First-principles data

| Formula | Symmetry | Case | Functional | Remark | Calculated band gap [eV] | experimental value |
|---|---|---|---|---|---|---|
| Hf2V3Ni | R-3m | - | hybrid DFT (HSE06) | - | 0.00 | - |
| ZnCd3Se4 | Cm, #8 | - | PBEsol+U | - | 0.65 | - |
| AlHf2C | C2/m, #12 | - | DFT-PBEsol | - | 0.00 | - |
| WMgS4 | P2/c, #13 | (100) biaxial strain, ε = -1.5% | hybrid DFT (HSE06) | - | 0.48 | - |
| B2 CoTi | - | +4.5% shear deformation between [001] and [110] | hybrid DFT (HSE06) | - | 0.00 | unstrained CoTi (Pm-3m): band gap = 0 eV (a metal, no gap) |
| InGeSbSe4 | R3m, #160 | +6.75% shear deformation between [11-20] and [0001] | r2SCANh | - | 0.31 | - |
| Ga2AgSbTe2 | I-4m2, #119 | - | PBE0+SOC | - | 0.80 | - |
| α-V2O5 | Pmmn | +0.75% shear strain between [010] and [100] | DFT-PBEsol | doubtful: two programs disagree under PBEsol | 1.82 | V2O5 (Pmmn): band gap = 2.17 eV (n-type, bulk oxide) |
| C6H4ClNO2 | P1, #1 | - | r2SCANh | - | 4.14 | - |
| Pd2LaMgLi | F222, #22 | - | SOGGA | - | 0.00 | - |
| hcp Al | P63/mmc | - | vdW-DF2 | - | 0.00 | Al (phase not stated): band gap = 0 eV (a metal, no gap) |
| SiPtO4 | Cmmm | - | hybrid DFT (HSE06) | - | 1.77 | - |
| TaLi2NaO4 | C2/m, #12 | - | B1WC | - | 4.57 | - |
| OsSi4P4 | P1, #1 | - | DFT (r2SCAN) | - | 1.61 | - |
| LiIn4I5 | R-3m, #166 | cell parameters taken from Ag4LiI5 | hybrid DFT (HSE06) | - | 0.00 | - |
| RuCeAsO | P4/nmm, #129 | - | hybrid DFT (HSE06) | - | 0.00 | - |
| wolframite-type indium niobate | - | - | DFT (r2SCAN) | - | 3.77 | - |
| GaCoMn2 | F-43m, #216 | - | hybrid DFT (HSE06) | - | 0.00 | band gap = 0 eV (metallic, no gap) |
| Ni5PTe2 | I4/mmm, #139 | cell parameters taken from Ni5AsTe2 | SG4 | - | 0.00 | - |
| Ba2LaNbO6 | R-3 | -0.8% biaxial strain in the (0001) plane | hybrid DFT (HSE06) | - | 4.70 | - |
| Al5CoTa | P4/mmm, #123 | - | optB86b-vdW | - | 0.00 | - |
| BaSrScNbO6 | Cm | +1% biaxial strain in the (001) plane, other dimensions held | RS-DDH | - | 4.78 | - |
| diamond-cubic Ge | Fd-3m | - | M06-SX | - | 0.84 | - |
| SnMg4SSe4 | R3m, #160 | - | DFT (r2SCAN) | - | 1.48 | - |
| chalcostibite copper antimony disulfide | - | - | hybrid DFT (HSE06) | - | 1.67 | band gap = 1.5 eV (direct, p-type) |
| Ba2NaKBr6 | R3, #146 | - | HISS | - | 6.19 | - |
| SnGeTe2 | P4/mmm | - | DFT (r2SCAN) | - | 0.00 | - |
| Zr2HfSe5S | Cm, #8 | - | DFT (LDA) | - | 0.35 | - |
| Si4C3Ge | I-42m, #121 | -0.5% uniaxial strain parallel to [110] | hybrid DFT (HSE06) | - | 0.78 | - |
| CdPt5P | P4/mmm | on the lattice of MgPt5P | hybrid DFT (HSE06) | - | 0.00 | - |
| TaSiC2 | R3m, #160 | - | DFT-PBEsol | - | 0.00 | - |
| AlGeS | R-3m, #166 | - | r2SCAN0 | - | 1.86 | - |